{"formula": "Co2Al", "sg": "P4/mmm", "xc": "DFT-r2SCAN", "E_f [eV per atom]": -0.3}
{"formula": "orthorhombic Nb₃C", "sg": "No. 71", "xc": "DFT-r2SCAN", "E_f [eV per atom]": -0.1}
{"formula": "orthorhombic Hf₈RuTe₆", "sg": "No. 59", "xc": "DFT-r2SCAN", "E_f [eV per atom]": -0.7}
{"formula": "orthorhombic HfTi₂N₂", "sg": "No. 71", "xc": "DFT-r2SCAN", "E_f [eV per atom]": -1.7}
{"formula": "tetragonal ZrWO₄", "sg": "No. 141", "xc": "r2SCAN+U", "E_f [eV per atom]": -2.9}
{"formula": "hexagonal Li₄MgGa", "sg": "No. 191", "xc": "DFT-r2SCAN", "E_f [eV per atom]": -0.2}
{"formula": "chalcopyrite silver selenogallate", "xc": "r2SCAN+rVV10", "E_f [eV per atom]": -0.5, "measured": "formation enthalpy = -239.4 kJ/mol (298 K, EMF)"}
{"formula": "Y5Si3", "sg": "P63/mcm", "xc": "DFT-r2SCAN", "E_f [eV per atom]": -0.8}
{"formula": "CuAlSnSe4", "sg": "I-4", "xc": "r2SCANh", "E_f [eV per atom]": -0.6}
{"formula": "defect chalcopyrite zinc aluminum selenide", "xc": "DFT-r2SCAN", "E_f [eV per atom]": -1.0}
{"formula": "LuTaC2", "sg": "R-3m", "xc": "DFT-PBEsol", "E_f [eV per atom]": -0.7}
{"formula": "rhombohedral Sc₆Mg₃O", "sg": "No. 166", "xc": "DFT-r2SCAN", "E_f [eV per atom]": -0.6}
{"formula": "orthorhombic NaZnGe", "sg": "No. 44", "xc": "DFT-r2SCAN", "E_f [eV per atom]": -0.2}
{"formula": "K2Te3", "sg": "Pnma", "xc": "r2SCAN+rVV10", "E_f [eV per atom]": -0.9}
{"formula": "monoclinic tricalcium divanadate (Ca₃V₂O₈)", "sg": "No. 12", "xc": "DFT-HSE06", "E_f [eV per atom]": -2.9, "measured": "Ca3V2O8 (R3c): formation enthalpy = -3780 kJ/mol, or -3.01 eV/atom (298 K, thermochemical tables)"}
{"formula": "Al2Sn4O10(O2)", "sg": "P-1", "xc": "r2SCAN+rVV10", "E_f [eV per atom]": -1.9}
{"formula": "trigonal Hf₃Fe₈Ga", "sg": "No. 156", "xc": "DFT-r2SCAN", "E_f [eV per atom]": -0.2}
{"formula": "4H-plumbous iodide", "sg": "No. 186", "xc": "optB86b-vdW", "E_f [eV per atom]": -0.6, "measured": "PbI2 (trigonal, P-3m1): formation enthalpy = -175.5 kJ/mol (298 K)"}
{"formula": "tetragonal Rh₅Cu", "sg": "No. 123", "xc": "vdW-DF-cx", "E_f [eV per atom]": 0.0}
{"formula": "hexagonal Ti₅CuBi₃", "sg": "No. 193", "xc": "revTPSS", "E_f [eV per atom]": -0.3}
{"formula": "cubic Gd₂HgS₄", "sg": "No. 227", "xc": "DFT-r2SCAN", "E_f [eV per atom]": -1.7}
{"formula": "orthorhombic Sc₁₂Ni₅Sb", "sg": "No. 71", "xc": "DFT-r2SCAN", "E_f [eV per atom]": -0.4}
{"formula": "orthorhombic CrRuP", "sg": "No. 62", "xc": "DFT-r2SCAN", "E_f [eV per atom]": -0.6}
{"formula": "tetragonal AgIn₃Sb₂Te₂", "sg": "No. 115", "xc": "DFT-r2SCAN", "E_f [eV per atom]": -0.3}
{"formula": "tetragonal LiNiNbO₄", "sg": "No. 95", "xc": "r2SCAN+U", "E_f [eV per atom]": -2.4}
{"formula": "Ti3W2", "sg": "P42/mnm", "xc": "r2SCAN+rVV10", "E_f [eV per atom]": 0.1}
{"formula": "CaRhP", "sg": "P213", "xc": "DFT-r2SCAN", "E_f [eV per atom]": -1.2}
{"formula": "FeSi-type osmium monosilicide", "sg": "No. 198", "xc": "DFT-r2SCAN", "E_f [eV per atom]": -0.4, "measured": "formation enthalpy = -65.2 kJ/mol (298 K)"}
{"formula": "triclinic Cu₂ZnSiTeS₃", "sg": "No. 1", "xc": "DFT-r2SCAN", "E_f [eV per atom]": -0.5}
{"formula": "rhombohedral La₆TcO₁₂", "sg": "No. 148", "xc": "DFT-r2SCAN", "E_f [eV per atom]": -3.3}
{"formula": "ilmenite cadmium metastannate", "sg": "No. 148", "xc": "HSE06+D3", "E_f [eV per atom]": -1.5}
{"formula": "hexagonal CaGa₂P₂", "sg": "No. 194", "xc": "r2SCAN+rVV10", "E_f [eV per atom]": -0.8}